Simulation summary

Hf$_4$O [P2/m] by r2SCAN+rVV10 => formation energy from the elements -1.20 eV per atom
TiV3C4 [Pm-3m], no spin by r²SCAN => volume per atom 9.2 Å3/atom
NdP$_3$O$_9$·3H$_2$O(20$\bar{2}$1) surface [P$\bar{6}$] by r²SCAN => surface energy γ 0.47 J/m²
ordered MgSe$_{0.2}$S$_{0.8}$ [R$\bar{3}$m] by HSE06 => calculated smallest direct gap 3.96 eV, calculated electronic band gap E$_g$ with SOC included 2.81 eV
Mn$_2$Ni [I4/mmm] by r²SCAN => v$_F$ (rms) 3.93 10⁵ m/s, a-axis plasma frequency 4.57 eV, plasma energy along the b direction 4.57 eV, plasma energy along the c direction 5.21 eV
MnP$_2$ [Pnnm] by r²SCAN => bulk modulus K 115 GPa
ZnBeO2 [Pna21] by r²SCAN => Wulff-averaged surface energy 1.47 J/m², percentage area of the main crystallographic form in the equilibrium habit 22 %, equilibrium crystal shape (ECS) flatness 1.071, energy of formation for a particle 5 nanometres in size -2.172 eV per atom
Gd$_2$Pt(001) surface [Pnma] by r²SCAN (remark: on (001), S next to Gd, H to Gd and Pt) => adsorption energy ΔE$_{ads}$ of H$_2$S dissociated into neighboring fragments, calculated with r2SCAN -2.94 eV
Bi$_2$CaMg$_2$ [P$\bar{3}$m1] by r²SCAN => volume per atom 30.1 Å3/atom; vs observed: volume 29.57 Å³/atom (173 K, diffraction)
Ho$_3$O$_6$Sc [R$\bar{3}$] by HSE06 => volume per atom 13.8 Å3/atom
N$_{11}$Si$_6$Y$_3$(110) surface [P4bm], atoms: as cut by HSE06, as a correction to r2SCAN+rVV10 (remark: from the mean of two faces 1.8 eV apart) => HSE06 ionization potential 5.71 eV, EA (HSE06) 1.42 eV
manganochromite (Cr$_2$MnO$_4$), ion: Cu, by: interstitial, directions: 1 by a learned potential (on structures that it relaxed and DFT didn't) => copper interstitial migration energy along the most favorable pathway (machine-learning potential) 0.486 eV